First-principles data

crystal	space group	case	measured	theory	result
wurtzite GaN	-	+2% equibiaxial strain in (0001)	unstrained GaN (P63mc): volume = 11.52 Å³/atom (diffraction)	PBEsol	volume 11.7 Å^3/atom
trigonal TiO2	P3221, no. 154	-	TiO2 (anatase, I41/amd): electron mass = 1 m_e (approximate)	PBEsol	electron effective mass m* 1.15 m_0